Calculated properties

Compound  Symmetry  Case  Method  Volume [Å³ per atom]  observed
Zr₂CoNi  P2₁/m, no. 11  -  HSE06 hybrid DFT  16.1  -
CsPbAlCl₆  P312, no. 149  -  MACE-MPA-0+D3(BJ) (machine-learned potential)  34.2  -
TeO₂  Fdd2, no. 43  external pressure of 10 GPa  r2SCAN meta-GGA  13.4  TeO2 (P41212) at ambient pressure: volume 14.66 Å³/atom (diffraction)
Mg₄NbO₅  I4/m, no. 87  -  HSE06 hybrid DFT  9.8  -
SrPtGe3  I4mm  at 5 GPa  BEEF-vdW  20.3  -
WMnNiAl  F4̄3m, no. 216  -  HSE06 hybrid DFT  12.5  -
YGeTe  P4/nmm, no. 129  -  GGA-PBEsol  24.2  -
t-ZrO₂  -  -  PET-MAD-S 1.6 (machine-learned potential)  11.3  volume 11.13 Å³/atom (diffraction)